DFT results

Within hybrid DFT (HSE06), a neutral Br vacancy in Sr2SbBr [R-3m] (28-atom cell) (remark: doubtful) is found to have a theoretical widest gap in the density of states around E_F of 0.618 eV and a net spin magnetization integrated over the cell of 1 μ_B.
Within HISS, Mg1 S5 Se1 Zn5 [No. 6] is found to have a theoretical widest gap in the density of states around E_F of 3.517 eV and a theoretical energy of the lowest unoccupied state relative to the highest occupied state of 3.517 eV.
Within DD-RSH-CAM, substitutional Zn on the Si site (Zn(Si)) in zircon-type hafnium silicate (1 in 8) is found to have a theoretical widest gap in the density of states around E_F of 6.124 eV, a theoretical energy of the lowest unoccupied state relative to the highest occupied state of 2.367 eV, a net spin magnetization integrated over the cell of 2 μ_B and a max. atomic spin moment m_s of 0.426 μ_B. Experimentally, undoped HfSiO4 (amorphous) has a band gap of 6.0 eV.
Ba2 O6 Sn1 Zr1 [No. 225] was studied in hybrid DFT (HSE06), where its theoretical widest gap in the density of states around E_F equals 5.942 eV and its theoretical energy of the lowest unoccupied state relative to the highest occupied state equals 5.942 eV. Experimentally, BaZr0.5Sn0.5O3 (alloy, Pm-3m) has a band gap of 4.2 eV (UV-vis diffuse reflectance at room temperature).
Within hybrid DFT (HSE06), strontium thioaluminate (SrAl2S4) [No. 66] is found to have a theoretical widest gap in the density of states around E_F of 5.011 eV and a theoretical energy of the lowest unoccupied state relative to the highest occupied state of 5.011 eV.
A free-standing 2D crystal of P1 S1 Y1 Zn1 was studied in r2SCAN+D3(BJ), where its theoretical widest gap in the density of states around E_F equals 1.468 eV and its theoretical energy of the lowest unoccupied state relative to the highest occupied state equals 1.468 eV.
A neutral missing O atom (v(O)) (3-fold site) in Ba1 Fe1 O8 S2 [No. 147] (36-atom cell) was studied in hybrid DFT (HSE06) (remark: doubtful), where its theoretical widest gap in the density of states around E_F equals 3.883 eV.
Within HSE06+D3(BJ), a neutral missing I atom (v(I)) (site 3 of 4) in tellurium tetraiodide (TeI4) [No. 2] (30-atom cell) (remark: doubtful) is found to have a theoretical widest gap in the density of states around E_F of 0.900 eV and a theoretical energy of the lowest unoccupied state relative to the highest occupied state of 0.900 eV.
Within hybrid DFT (HSE06), S3 Sr2 Zn1 [No. 62] is found to have a theoretical widest gap in the density of states around E_F of 3.380 eV and a theoretical energy of the lowest unoccupied state relative to the highest occupied state of 3.380 eV.
Substitutional Ni on the Li site (Ni(Li)) in Li2 Na2 O4 Ru1 [No. 12] (1 in 6) was studied in optPBE-vdW (remark: not the ground state; doubtful: the moment doesn't fit the electron count, so bands are partly filled on this k-mesh), where its theoretical widest gap in the density of states around E_F equals 0.631 eV and its theoretical energy of the lowest unoccupied state relative to the highest occupied state equals 0.000 eV.
Substitutional vanadium on the Cr site in Ag1 Cr2 H4 O10 Sc1 [No. 2] (1 in 6) was studied in hybrid DFT (HSE06) (remark: doubtful: the cell isn't fully relaxed), where its theoretical widest gap in the density of states around E_F equals 1.615 eV, its theoretical energy of the lowest unoccupied state relative to the highest occupied state equals 1.515 eV, its net spin magnetization integrated over the cell equals 1 μ_B and its max. atomic spin moment m_s equals 0.527 μ_B.
Substitutional Bi on the Te site (Bi(Te)) (site 2 of 2) in Ge8 S1 Se5 Te2 [No. 6] (1 in 4) was studied in SCAN, where its theoretical widest gap in the density of states around E_F equals 0.563 eV and its theoretical energy of the lowest unoccupied state relative to the highest occupied state equals 0.000 eV.
Substitutional Ag on the Zr site (Ag(Zr)) in zirconium trisulfide (ZrS3) [No. 11] (1 in 8) was studied in DFT (LDA) (remark: doubtful: the moment doesn't fit the electron count, so bands are partly filled on this k-mesh), where its theoretical widest gap in the density of states around E_F equals 0.309 eV and its theoretical energy of the lowest unoccupied state relative to the highest occupied state equals 0.000 eV. Experiment gives undoped ZrS3 (P21/m) a band gap of 2.0 eV (roughly, at an unstated temperature).
Substitutional Sn on the In site (Sn(In)) (site 3 of 3) in Al1 Cu4 In3 Se8 [No. 1] (1 in 6) was studied in hybrid DFT (HSE06) (remark: doubtful), where its theoretical widest gap in the density of states around E_F equals 0.674 eV. When CuIn0.75Al0.25Se2 (alloy, I-42d) is measured, the band gap is 1.25 eV (film, long-wavelength edge of solar-cell quantum efficiency).
strontium orthostannate (Sr2SnO4) [No. 138] was studied in sX-LDA, where its theoretical widest gap in the density of states around E_F equals 4.429 eV and its theoretical energy of the lowest unoccupied state relative to the highest occupied state equals 4.429 eV. As measured, Sr2SnO4 (Cmce) has an optical gap of 4.6 eV (roughly, at an unstated temperature, by optical absorption).
Within hybrid DFT (HSE06), substitutional Ra on the Cs site (Ra(Cs)) in caesium tetrafluoroborate (CsBF4) [No. 62] (1 in 4) is found to have a theoretical widest gap in the density of states around E_F of 8.176 eV and a theoretical energy of the lowest unoccupied state relative to the highest occupied state of 0.000 eV.
Within hybrid DFT (HSE06), a neutral missing O atom (v(O)) in Lu1 O6 Ra2 Sb1 [No. 225] (30-atom cell) is found to have a theoretical widest gap in the density of states around E_F of 2.630 eV and a theoretical energy of the lowest unoccupied state relative to the highest occupied state of 2.630 eV.
Within LAK, substitutional Sn on the As site (Sn(As)) (next to 1 Al and 3 In) in Al3 As2 In2 Sb3 [No. 8] (1 in 6) is found to have a theoretical widest gap in the density of states around E_F of 0.664 eV and a theoretical energy of the lowest unoccupied state relative to the highest occupied state of 0.000 eV.
Within hybrid DFT (HSE06), substitutional Sc on the Pb site (Sc(Pb)) (site 2 of 2) in Li1 O6 Pb2 Tl1 [No. 146] (1 in 8) is found to have a theoretical widest gap in the density of states around E_F of 0.788 eV, a theoretical energy of the lowest unoccupied state relative to the highest occupied state of 0.364 eV, a net spin magnetization integrated over the cell of 1 μ_B and a max. atomic spin moment m_s of 0.223 μ_B.
scandium tantalate (ScTaO4) [No. 14] was studied in hybrid DFT (HSE06), where its theoretical widest gap in the density of states around E_F equals 4.132 eV and its theoretical energy of the lowest unoccupied state relative to the highest occupied state equals 4.132 eV.
Within DFT (r2SCAN), substitutional Au on the Ag site (Au(Ag)) in Ag1 Cu1 Fe2 O4 [No. 187] (1 in 4) is found to have a theoretical widest gap in the density of states around E_F of 0.511 eV and a theoretical energy of the lowest unoccupied state relative to the highest occupied state of 0.511 eV.
A neutral missing Br atom (v(Br)) (site 2 of 2) in Br3 Cu2 Hg1 I1 [No. 8] (35-atom cell) was studied in HSEsol, where its theoretical widest gap in the density of states around E_F equals 1.331 eV, its theoretical energy of the lowest unoccupied state relative to the highest occupied state equals 0.286 eV, its net spin magnetization integrated over the cell equals 1 μ_B and its max. atomic spin moment m_s equals 0.176 μ_B.
S3 Se5 Zn8 [No. 160] was studied in hybrid DFT (HSE06), where its theoretical widest gap in the density of states around E_F equals 2.424 eV and its theoretical energy of the lowest unoccupied state relative to the highest occupied state equals 2.424 eV.
Within HISS, substitutional N on the P site (N(P)) (site 4 of 8) in Al3 Ga5 P8 [No. 8] (1 in 16) is found to have a theoretical widest gap in the density of states around E_F of 1.743 eV and a theoretical energy of the lowest unoccupied state relative to the highest occupied state of 1.743 eV.
Within B3LYP, substitutional In on the Mg site (In(Mg)) in wurtzite magnesium telluride (1 in 18) is found to have a theoretical widest gap in the density of states around E_F of 1.661 eV, a theoretical energy of the lowest unoccupied state relative to the highest occupied state of 0.800 eV, a net spin magnetization integrated over the cell of 1 μ_B and a max. atomic spin moment m_s of 0.239 μ_B. Measurements on undoped MgTe (β, wurtzite, P63mc) find a band gap of 3.49 eV (direct).
Substitutional I on the S site (I(S)) (3-fold site) in Cu1 La1 S2 [No. 14] (1 in 16) was studied in hybrid DFT (HSE06), where its theoretical widest gap in the density of states around E_F equals 1.889 eV and its theoretical energy of the lowest unoccupied state relative to the highest occupied state equals 0.000 eV.
Substitutional Se on the P site (Se(P)) (next to 2 Al and 2 In) in Al2 In1 P2 Sb1 [No. 8] (25% Se) was studied in DFT (r2SCAN), where its theoretical widest gap in the density of states around E_F equals 1.267 eV and its theoretical energy of the lowest unoccupied state relative to the highest occupied state equals 0.000 eV.
In4Ga2P5As [Pm] was studied in DFT (LDA), where its theoretical widest gap in the density of states around E_F equals 0.315 eV and its theoretical energy of the lowest unoccupied state relative to the highest occupied state equals 0.315 eV.
Within HSE06+D3(BJ), a neutral S interstitial (S(i)) in S7 Se1 Sn3 Zr1 [No. 156] (36-atom cell) is found to have a theoretical widest gap in the density of states around E_F of 0.877 eV and a theoretical energy of the lowest unoccupied state relative to the highest occupied state of 0.877 eV.
CsTaI6 [C2/c] was studied in hybrid DFT (HSE06), where its theoretical widest gap in the density of states around E_F equals 1.796 eV and its theoretical energy of the lowest unoccupied state relative to the highest occupied state equals 1.796 eV.
Within DFT (r2SCAN), neutral Cd on the Sn site (Cd(Sn)) in Cd3 O12 Sn3 W1 [No. 146] (38-atom cell) is found to have a theoretical widest gap in the density of states around E_F of 1.468 eV and a theoretical energy of the lowest unoccupied state relative to the highest occupied state of 0.000 eV.
Within r2SCAN50, a neutral missing Gd atom (v(Gd)) in Cu3 Gd3 Sb4 [No. 220] (40-atom cell) (remark: doubtful: the k-mesh, or the interpolation on it, may be too coarse) is found to have a theoretical widest gap in the density of states around E_F of 1.629 eV, a theoretical energy of the lowest unoccupied state relative to the highest occupied state of 1.629 eV and a net spin magnetization integrated over the cell of 80 μ_B.